Simulation summary

[MACE-MPA-0 (machine-learned potential)] lead rhodium oxide (Pb2Rh2O5) (P4/mmm) (remark: without LO-TO splitting): top zone-centre optical mode = 601 cm^-1
[GGA-PBE] lithium bismuth oxide (LiBiO3) (R-3) (remark: without LO-TO splitting): top zone-centre optical mode = 518 cm^-1
[GGA-PBEsol] perovskite KZnF3 (Pm-3m), -2% uniaxial strain along [001] (remark: without LO-TO splitting): top zone-centre optical mode = 478 cm^-1; vs observed: KZnF3 (Pm-3m): highest zone-centre phonon 408 cm⁻¹ (at room temperature, by infrared reflectivity, on a single crystal)
[GGA-PBE] GeSSe, ultrathin sheet (remark: without LO-TO splitting): top zone-centre optical mode = 360 cm^-1